PBEsol run on GeSi2N4 (Pm) finished: V/N = 11.1 Å³ per atom
PET-OMAD-S (machine-learned potential) run on AgAlCaLi (F-43m) (remark: without LO-TO splitting) finished: highest Γ-point phonon frequency = 312 cm^-1
r2SCAN+rVV10 run on eta-Hf3N2, +1% isotropic strain within the (0001) plane finished: computed band gap = 0.00 eV
MACE-MPA-0 (machine-learned potential) run on Al2BiLaO6 (P4/mmm) finished: lowest zone-center optical phonon frequency (negative if imaginary) = -131.8 cm^-1
r2SCAN run on ordered Mg0.75Zn0.25O (Pm-3m) finished: Voigt–Reuss–Hill shear modulus = 121.0 GPa, isotropic Young's modulus in the Voigt–Reuss–Hill (VRH) scheme = 295.3 GPa, energy difference ΔE with respect to the P4/mmm phase = -1.74 meV per atom, νH = 0.220, speed of sound (longitudinal, polycrystalline) = 8.682 km/s
PBEsol run on SC16 AsGa (remark: doubtful: it includes the strain energy of another functional's geometry) finished: heat of formation = -0.19 eV/atom; vs experiment: AsGa (zincblende, F-43m): formation enthalpy = -74 kJ/mol
RPBE run on PtNi3Ge4 (P4/mmm), at 5 GPa finished: V/N = 13.9 Å³ per atom
GLLB-SC run on MgZn3O4 (Amm2), -3% uniaxial strain along [010], other dimensions held finished: computed band gap = 3.24 eV; vs experiment: Mg0.25Zn0.75O (alloy, wurtzite, P63mc): band gap = 3.8 eV (film, 300 K, optical absorption)